Calculated properties

| Crystal | Symmetry | Case | experiment | Functional | Result |
|---|---|---|---|---|---|
| rock-salt calcium monoselenide | No. 225 | - | - | r2SCAN | atomic volume 26 A^3/atom |
| diamond cubic Si | Fd-3m | (111) surface, 18.8 Å film, hydrogen-capped | bulk Si (diamond cubic, Fd-3m): band gap = 1.12 eV (300 K, absorptance spectroscopy with Tauc analysis) | LDA | calculated band-gap energy 0.8 eV |